BaCoSO (Cmcm) | PBE | density of states within about 0.2 eV of the Fermi energy: 0.509 states/eV per atom | spin polarisation near the Fermi level: -92.79 % | maximum site-projected spin moment: 2.211 μB [experimental value: ordered moment = 3.017 μB (orthorhombic, BaZnSO type, single crystal, for Co, 100 K, neutron Laue diffraction refinement)]